DFT results

Q: What does DFT (r2SCAN) give for Ir₃GdO₆ in C2/m?
A: The volume is 12.9 Å³ per atom.

Q: What does hybrid DFT (HSE06) give for Be₄Zn₃MgTe₈ in P4̄?
A: The volume is 26.0 Å³ per atom.

Task: estimate the DFT (r2SCAN) result for Ag₃SrSF in I4/mmm (no spin).
Answer: volume 18.4 Å³ per atom

Task: estimate the DFT (r2SCAN) result for NaSbSe₂ in R3̄m.
Answer: volume 25.8 Å³ per atom

Q: What does DFT (r2SCAN) give for Ta₂O₅ in Pmmn?
A: The volume is 13.8 Å³ per atom.
Experimentally, Ta2O5 (Pmmm) has a volume of 12.73 Å³/atom (diffraction).

Task: estimate the DFT (r2SCAN) result for CsAsP2O7 in C2.
Answer: volume 17.3 Å³ per atom

Q: What does r²SCANh give for ThSrN₂ in R3̄m?
A: The volume is 18.2 Å³ per atom.

Task: estimate the r²SCAN+U result for Cr₃Lu₉Sb₄O₂₈ in P2.
Answer: volume 12.0 Å³ per atom